MnCuP (Pnma) was studied in DFT-PBEsol, where its total magnetic moment per atom equals 0.4 μB per atom.
MnO2 (Pa-3, No. 205) (spins ferromagnetic) was studied in DFT-PBEsol, where its total magnetic moment per atom equals 1.0 μB per atom.
Within DFT-r2SCAN, MnPtAs (F-43m, No. 216) is found to have a total magnetic moment per atom of 1.4 μB per atom.
CoPtFe (P3m1, No. 156) was studied in DFT-PBEsol, where its total magnetic moment per atom equals 1.5 μB per atom.
Within DFT-PBE, MnFeTe2 (P-3m1, No. 164) (+1% biaxial strain in the (0001) plane) is found to have a total magnetic moment per atom of 1.2 μB per atom.
TiBiFe2O6 (R3) was studied in DFT-PBEsol, where its total magnetic moment per atom equals 0.0 μB per atom.
TiMoN2 (P3m1, No. 156) was studied in DFT-PBE, where its total magnetic moment per atom equals 0.0 μB per atom.
MnFe2Ni (P3m1, No. 156) was studied in DFT-PBE (remark: doubtful), where its total magnetic moment per atom equals 0.5 μB per atom.
Within PBE+U, Ba3Ru2CrO9 (P63/mmc, No. 194) is found to have a total magnetic moment per atom of 0.0 μB per atom.
spinel CdCr2S4 (-1% biaxial strain in the (001) plane) was studied in DFT-HSE06, where its total magnetic moment per atom equals 0.9 μB per atom. Measurements on unstrained CdCr2S4 (spinel, Fd-3m) find a saturation moment per atom of 0.86 μB.
Within DFT-PBE, Co3Ag2Cu (P3m1, No. 156) is found to have a total magnetic moment per atom of 0.8 μB per atom.
CuFeOS (P4/nmm, No. 129) was studied in DFT-PBE, where its total magnetic moment per atom equals 1.0 μB per atom.
Within LDA+U, W2TiVO8 (Immm) (remark: not the ground state) is found to have a total magnetic moment per atom of 0.2 μB per atom.
Bi2Cr2Mn2O9 (Pbam) was studied in DFT-r2SCAN, where its total magnetic moment per atom equals 0.9 μB per atom.
FeAl (Pm-3m, No. 221) (+1% uniaxial strain along [001]) was studied in DFT (LDA), where its total magnetic moment per atom equals 0.3 μB per atom.
Co2Pd (Cmcm, No. 63) (spins ferromagnetic) was studied in DFT-PBEsol, where its total magnetic moment per atom equals 1.3 μB per atom.
Within DFT-PBEsol, L12 Pd3Fe (Pm-3m, No. 221) is found to have a total magnetic moment per atom of 1.1 μB per atom. As measured, it has a saturation moment per atom of 1.09 μB (Cu3Au type, 0 K, ordered state).
Within DFT-PBE, TiNiCuAl (P4mm) (remark: doubtful) is found to have a total magnetic moment per atom of 0.1 μB per atom.
Ag2NiGeO4 (Pmm2, No. 25) (-2% biaxial strain in the (001) plane) was studied in DFT-PBEsol, where its total magnetic moment per atom equals 0.1 μB per atom.
Within PBE+U, Y3Fe5GeO14 (P3, No. 143) is found to have a total magnetic moment per atom of 0.2 μB per atom.
Sr2MnCoO6 (Fm-3m, No. 225) (-0.8% uniaxial strain along [110]) was studied in DFT-PBE, where its total magnetic moment per atom equals 0.6 μB per atom.
Within PBE+U, Cu5MnF8 (R-3m) is found to have a total magnetic moment per atom of 0.4 μB per atom.
LaNi2 (P6/mmm, No. 191) (on the lattice of LaAg2) was studied in DFT-PBEsol, where its total magnetic moment per atom equals 0.1 μB per atom.
lacunar spinel Mo4AlS8 (F-43m, No. 216) (at 1.5 GPa) was studied in AM05 (remark: doubtful: the smearing may have much effect on the result), where its total magnetic moment per atom equals 0.0 μB per atom.
Within DFT (LDA), FeI2 (P-3m1) (-4.5% biaxial strain in the (0001) plane, other dimensions held) is found to have a total magnetic moment per atom of 0.0 μB per atom.
L21 Co2FeAl was studied in DFT-PBE, where its total magnetic moment per atom equals 1.2 μB per atom. When it is measured, the saturation moment per atom is 1.317 μB.
Na2SnCr3O8 (P63mc, No. 186) was studied in DFT-r2SCAN, where its total magnetic moment per atom equals 0.6 μB per atom.
Within DFT (LDA), HfVPtTe6 (P3m1, No. 156) (+1.5% biaxial strain in the (0001) plane) is found to have a total magnetic moment per atom of 0.2 μB per atom.
Mn2CoAuP2 (Pmn21, No. 31) was studied in revPBE, where its total magnetic moment per atom equals 1.2 μB per atom.
Na2CoGeO4 (Pmn21, No. 31) (spins alternating (001) planes) was studied in WC, where its total magnetic moment per atom equals 0.0 μB per atom.
Within DFT-PBE, CoAg (R-3m, No. 166) is found to have a total magnetic moment per atom of 0.9 μB per atom.
Within DFT-PBE, B2 CoFe (Pm-3m) is found to have a total magnetic moment per atom of 2.3 μB per atom. In the lab, it shows a saturation moment per atom of 2.42 μB (magnetization).